{"formula": "ordered Ta0.25Nb0.75O2", "sg": "P2/m", "xc": "DFT (LDA)", "DOS within ~0.4 eV of E_F [states/eV per atom]": 0.441}
{"formula": "Sn3CdO4", "sg": "P4mm", "xc": "DFT (LDA)", "remark": "doubtful: it includes the strain energy of another functional's geometry", "E_form [eV per atom]": -1.2}
{"formula": "ordered Ta0.5Nb0.5", "sg": "Cmmm", "xc": "DFT (LDA)", "crystallographic density D_x [g cm⁻³]": 13.25, "average nearest-neighbor distance [Å]": 2.809, "length of lattice vector a [Å]": 3.239, "b-axis lattice constant [Å]": 4.618, "lattice parameter c [Å]": 4.590, "average nearest-neighbor distance at the 8-coordinate Nb site [Å]": 2.815}
{"formula": "LaYAl2O6", "sg": "I-42m", "case": "-2.4% uniaxial strain along [100]", "xc": "DFT-PBE", "hole effective mass m_h* harmonically averaged over directions [m_0]": 0.965}
{"formula": "Cs2ZnBr4", "sg": "Pnma", "case": "+1% uniaxial strain along [010]", "xc": "DFT-PBE", "effective mass of electrons [m_0]": 0.39}
{"formula": "ilmenite-type SnMnO3", "sg": "R-3", "xc": "DFT-PBEsol", "remark": "not the ground state", "highest spin moment of any atom [μB]": 4.436}
{"formula": "LuHfNO2", "sg": "Pmma", "xc": "DFT (r2SCAN)", "E_form [eV per atom]": -2.8}
{"formula": "hcp Ag", "case": "+0.75% biaxial strain in the (11-20) plane", "xc": "DFT (r2SCAN)", "calculated VBM–CBM gap [eV]": 0.0, "lab value": "unstrained Ag (phase not stated): band gap = 0 eV (a metal, no gap)"}
{"formula": "ordered Hf0.5Zr0.5O2", "sg": "Cmmm", "case": "+0.8% uniaxial strain along [001]", "xc": "HSE06@PBE", "calculated minimum direct band gap [eV]": 5.657}
{"formula": "InGa5As6", "sg": "P3m1", "case": "-3% uniaxial strain along [0001]", "xc": "MACE-MPA-0+D3(BJ) (machine-learned potential)", "lowest ω_opt(Γ) (< 0 if imaginary) [cm-1]": 31.05}
{"formula": "NaMnVF6", "sg": "P42nm", "xc": "MACE-MPA-0 (machine-learned potential)", "VRH shear modulus G [GPa]": 27.52, "E_Hill [GPa]": 72.60, "elastic modulus C11 [GPa]": 85.21, "elastic modulus C12 [GPa]": 57.43, "elastic modulus C13 [GPa]": 47.73, "elastic modulus C33 [GPa]": 132.1}
{"formula": "Hf2ZrAl", "sg": "Pmm2", "case": "+0.8% biaxial strain in the (010) plane", "xc": "DFT-PBEsol", "length of lattice vector a [Å]": 3.120, "b-axis lattice constant [Å]": 4.925, "lattice parameter c [Å]": 5.335, "crystallographic density D_x [g cm⁻³]": 9.625, "average nearest-neighbor distance [Å]": 3.014, "minimum distance from Zr to its nearest neighbors [Å]": 3.018}
{"formula": "Ti3PtGe4", "sg": "Pm", "xc": "DFT (LDA)", "DOS within ~0.2 eV of E_F [states/eV per atom]": 0.513}
{"formula": "SnO2", "sg": "P42/nmc", "xc": "PET-OMAD-S (machine-learned potential)", "volume [Å3/atom]": 11, "lab value": "SnO2 (P42/mnm): volume = 11.92 Å³/atom (diffraction)"}
{"formula": "KMgAs", "sg": "P4/nmm", "xc": "DFT-PBEsol", "remark": "without LO-TO splitting", "highest-frequency Γ mode without LO–TO splitting [cm-1]": 295}
{"formula": "Mg4HfTiO8", "sg": "P2221", "case": "+2.4% biaxial strain in the (001) plane", "xc": "DFT (r2SCAN)", "length of lattice vector a [Å]": 6.186, "b-axis lattice constant [Å]": 6.219, "lattice parameter c [Å]": 8.272, "crystallographic density D_x [g cm⁻³]": 4.712, "average nearest-neighbor distance [Å]": 1.987, "minimum distance from Hf to its nearest neighbors [Å]": 2.037}
{"formula": "CaTaO3", "sg": "Pm-3m", "xc": "MACE-MPA-0 (machine-learned potential)", "remark": "without LO-TO splitting", "highest-frequency Γ mode without LO–TO splitting [cm-1]": 608}
{"formula": "Na4NCl", "sg": "P-6m2", "xc": "rev-vdW-DF2", "volume [Å3/atom]": 20}
{"formula": "w-BN", "case": "-1.2% biaxial strain in the (0001) plane", "xc": "DFT-PBE", "remark": "without LO-TO splitting", "highest-frequency Γ mode without LO–TO splitting [cm-1]": 1127, "lab value": "unstrained BN (hexagonal layered (h-BN), P63/mmc): highest zone-centre phonon = 1365 cm⁻¹ (powder, Raman spectroscopy)"}
{"formula": "GeO2", "sg": "I-4m2", "case": "+2% biaxial strain in the (100) plane, other dimensions held", "xc": "DFT-PBE", "ΔE vs. the undeformed cell [meV/atom]": 2.155, "avg. in-plane stress (+ = tension) [GPa]": 1.164}
{"formula": "HfPtSe4", "sg": "P2/m", "case": "-3% biaxial strain in the (100) plane", "xc": "rev-vdW-DF2", "calculated VBM–CBM gap [eV]": 0.0}
{"formula": "Ba2ScNbO6", "sg": "Amm2", "xc": "DFT-PBE", "E_form [eV per atom]": -3.1}
{"formula": "IrCoNi2Si4", "sg": "Pm", "case": "-1.2% biaxial strain in the (001) plane", "xc": "GFN1-xTB (tight binding)", "remark": "doubtful: it relaxed to a cell whose proportions differ from the given one's by over 8%", "ΔE vs. the undeformed cell [meV/atom]": 2.260, "avg. in-plane stress (+ = tension) [GPa]": -2.422}
{"formula": "BaCdW2O8", "sg": "I-4", "xc": "DFT (LDA)", "E_form [eV per atom]": -2.6}